Simulation summary

## rhombohedral Pb4SnTe5 (R-3m), (0001) in-plane biaxial strain of -1%
PBEsol results
remark: without LO-TO splitting
top optical phonon: 130 cm-1

## rhombohedral BaRh2Sn (R-3m), uniaxial strain ε = +0.75% along [0001]
PBEsol results
remark: without LO-TO splitting
top optical phonon: 218 cm-1

## tetragonal CaAl2Te4 (P4/nbm), (001) in-plane biaxial strain of +0.5%
r2SCAN results
remark: without LO-TO splitting
top optical phonon: 371 cm-1

## KInS (Cmcm)
PET-MAD-S 1.6 (machine-learned potential) results
remark: without LO-TO splitting
top optical phonon: 259 cm-1

## tetragonal ordered YSc0.5In0.5N2 (P4/mmm), (001) in-plane biaxial strain of +1.5%
PBEsol results
remark: without LO-TO splitting
top optical phonon: 501 cm-1

## monoclinic GdTaO4 (P2/c), (001) in-plane biaxial strain of -2%
r2SCAN results
remark: without LO-TO splitting
top optical phonon: 825 cm-1

## BaInAs (P3m1)
PET-MAD-S 1.6 (machine-learned potential) results
remark: without LO-TO splitting
top optical phonon: 162 cm-1

## tetragonal ordered K0.25Rb0.75SrBi (I4mm), (001) in-plane biaxial strain of +3.6%
SevenNet-0+D3(BJ) (machine-learned potential) results
remark: doubtful: it relaxed to a cell whose proportions differ from the given one's by over 8%; without LO-TO splitting
top optical phonon: 104 cm-1

## cubic MnPd2Pb (Fm-3m)
PET-OMat-S (machine-learned potential) results
remark: without LO-TO splitting
top optical phonon: 147 cm-1

## tetragonal Si5C3Ge2 (I-4m2), (001) in-plane biaxial strain of -0.8%
PBEsol results
remark: without LO-TO splitting
top optical phonon: 729 cm-1

## orthorhombic TaRuO4 (Cmmm)
CHGNet 0.3.0 (machine-learned potential) results
remark: without LO-TO splitting
top optical phonon: 619 cm-1

## BaZnCd3 (I4mm), on the lattice of BaZnIn3
HSE06 results
remark: without LO-TO splitting
top optical phonon: 128 cm-1

## hexagonal AgH (P6_3/mmc)
vdW-DF3-opt1 results
remark: without LO-TO splitting
top optical phonon: 994 cm-1

## monoclinic ordered ZnS0.6Te0.4 (C2)
PBEsol results
remark: without LO-TO splitting
top optical phonon: 313 cm-1

## cubic NaKS (F-43m)
PET-OMAD-S (machine-learned potential) results
remark: without LO-TO splitting
top optical phonon: 192 cm-1

## cubic NS2 (Im-3)
LDA results
remark: without LO-TO splitting
top optical phonon: 1265 cm-1

## Zr2Se (P-3m1), on the lattice of Zr2S
HSE12s results
remark: without LO-TO splitting
top optical phonon: 288 cm-1

## tetragonal FePdP (P4/nmm)
HSE06 results
remark: doubtful; without LO-TO splitting
top optical phonon: 397 cm-1

## monoclinic HfVSe4 (P2/m)
vdW-DF2 results
remark: without LO-TO splitting
top optical phonon: 212 cm-1

## rhombohedral ordered In0.25Ga0.75P0.75Sb0.25 (R3m)
PET-OMAD-S (machine-learned potential) results
remark: without LO-TO splitting
top optical phonon: 353 cm-1

## SrC2-II (C2/c)
PBEsol results
remark: without LO-TO splitting
top optical phonon: 1874 cm-1
measured: SrC2 (I4/mmm): highest zone-centre phonon 1850 cm⁻¹ (powder)

## ScCuS2 (P-421m)
PBEsol results
remark: without LO-TO splitting
top optical phonon: 366 cm-1

## In4NSb3 (Amm2)
PET-MAD-S 1.6 (machine-learned potential) results
remark: without LO-TO splitting
top optical phonon: 442 cm-1

## 2H-CuAlO2, (11-20) in-plane biaxial strain of -2%
r2SCAN results
remark: without LO-TO splitting
top optical phonon: 895 cm-1
measured: unstrained CuAlO2 (delafossite, R-3m): highest zone-centre phonon 767 cm⁻¹ (powder, Raman spectroscopy)